monoclinic Zr₂TiMoSe₈ (P2/m, monoclinic), -4.5% [010] uniaxial strain
functional: DFT (LDA)
remark: doubtful: the average over energy may be far from the value at the Fermi level itself, and can even change the other way
density of electronic states g(E) within roughly 0.4 eV on either side of the Fermi level: 0.476 states/eV per atom

hexagonal RbLiS (P6₃/mmc, hexagonal), in the unit cell of KLiS
functional: r²SCANh
theoretical bandgap energy: 4.28 eV

trigonal ordered Sn₁.₅Si₀.₅C (P3m1, trigonal), at a pressure of 4 GPa
functional: rVV10
V/N: 18.5 Å3/atom

tetragonal ordered CsPbCl₁.₅Br₁.₅ (P4̄m2, tetragonal), at a pressure of 2 GPa
functional: DFT-r2SCAN
V/N: 36.5 Å3/atom

beta-lithium metagallate, biaxial ε_∥ = +1%, (010) plane
functional: PET-OMat-S (machine-learned potential)
V/N: 11.3 Å3/atom
experimental value: unstrained LiGaO2 (Pna21): volume 10.75 Å³/atom (diffraction)

cubic Pt₃Si₇ (Im3̄m, cubic)
functional: DFT-r2SCAN
remark: doubtful: it includes the strain energy of another functional's geometry
heat of formation: -0.09 eV/atom

rhombohedral YAuOSe (R3m, rhombohedral), in the unit cell of YAgOSe
functional: DFT-PBEsol
remark: doubtful
density of electronic states g(E) within roughly 0.2 eV on either side of the Fermi level: 0.316 states/eV per atom

Br2Cl3F3 (Cm), -3.6% uniaxial strain along [010]
functional: DFT (LDA)
remark: doubtful: it relaxed to a cell whose proportions differ from the given one's by over 8%
theoretical bandgap energy: 1.22 eV

rhombohedral germanium(II) telluride, biaxial ε_∥ = -0.75%, (0001) plane
functional: revPBE
strain energy per atom: 2.070 meV/atom
mean in-plane stress σ_∥ (positive = tensile): -0.724 GPa

tetragonal Ni₂NCl (P4̄m2, tetragonal)
functional: DFT-PBE
theoretical bandgap energy: 0.00 eV

orthorhombic MnFe₂Co₂Ni₇ (Amm2, orthorhombic)
functional: MEAM (force field)
G_VRH: 84.77 GPa
VRH-averaged elastic modulus E: 221.4 GPa

orthorhombic MgFeO₂ (Pmmm, orthorhombic), biaxial ε_∥ = -0.5%, (001) plane
functional: DFT (LDA)
V/N: 9.0 Å3/atom

Mo2C (Pbcn)
functional: DFT-PBE
cell length a: 4.739 Å
unit cell dimension b: 6.062 Å
c: 5.218 Å
density ρ: 9.036 g/cm³
average nearest-neighbor distance ⟨d_NN⟩: 2.097 Å
shortest center-to-vertex distance in the Mo coordination polyhedron: 2.097 Å
experimental value: a = 4.733, b = 6.029, c = 5.205 Å (orthorhombic beta phase, 300 K, Pbcn setting, powder XRD, on the paper's own axes), density 9.18 g/cm³ (β, orthorhombic)

Nb4Ir3P8 (P-4m2)
functional: PET-OMat-S (machine-learned potential)
heat of formation: -0.46 eV/atom

Pb4TeSe3 (Pm-3m), -3.6% uniaxial strain along [111], other dimensions held
functional: DFT-PBE
tension-positive uniaxial stress: -2.377 GPa

Mg2CrB6 (P6/mmm)
functional: DFT-PBE
heat of formation: -0.20 eV/atom

monoclinic ordered Cd₀.₆₂₅Hg₀.₃₇₅Te (Pm, monoclinic), ordered Pm structure with 46% unlike-atom pairs
functional: DFT-r2SCAN
heat of formation: -0.42 eV/atom

trigonal TlGaPAs (P3m1, trigonal), -2% [0001] uniaxial strain
functional: DFT-PBEsol
mean lateral strain ε_lat: 0.487 %

orthorhombic MoRe₃ (Pmm2, orthorhombic)
functional: MACE-MPA-0 (machine-learned potential)
heat of formation: 0.12 eV/atom

orthorhombic TiTaCu₆ (Pmm2, orthorhombic), sheared by +2.4% between the [100] and [001] axes
functional: DFT-r2SCAN
theoretical bandgap energy: 0.00 eV

TlGaSb2 (P4/mmm), on the lattice of TlGaBi2
functional: SCAN
remark: doubtful: the k-mesh, or the interpolation on it, may be too coarse
density of electronic states g(E) within roughly 0.2 eV on either side of the Fermi level: 0.427 states/eV per atom
average v_F: 6.858 10⁵ m/s

orthorhombic MgGaB₂C₂ (Pmm2, orthorhombic)
functional: DFT-PBEsol
density of electronic states g(E) within roughly 0.2 eV on either side of the Fermi level: 0.175 states/eV per atom

cubic YZrPt₄ (F4̄3m, cubic)
functional: optB86b-vdW
density of electronic states g(E) within roughly 0.2 eV on either side of the Fermi level: 0.624 states/eV per atom

monoclinic ordered Mg₀.₂₅Cd₀.₂₅Zn₀.₅O (Pm, monoclinic), sheared by +3% between the [100] and [010] axes
functional: DFT-r2SCAN
directionally averaged hole effective mass (harmonic mean): 0.720 mₑ
strain energy per atom: 1.078 meV/atom
tangential stress: 0.915 GPa